When potassium indium oxide (KInO2) (space group P6_3/mmc) is calculated with SevenNet-0 (machine-learned potential), the mean atomic volume is 15.1 Å³ per atom. We ran HSE12+SOC on Hg2Zn3S2Te3 (space group Imm2) (uniaxial strain ε = +1% along [100]) and found that its mean atomic volume is 27.3 Å³ per atom. When tetragonal PtS (-3% (100) biaxial strain) is calculated with MS-PBEl, the mean atomic volume is 17.9 Å³ per atom. Measurements on unstrained PtS (P42/mmc) find a volume of 18.36 Å³/atom (diffraction). When chalcopyrite CdGeP2 is calculated with r2SCAN, the mean atomic volume is 22.5 Å³ per atom. Measurements on it find a volume of 22.15 Å³/atom (diffraction).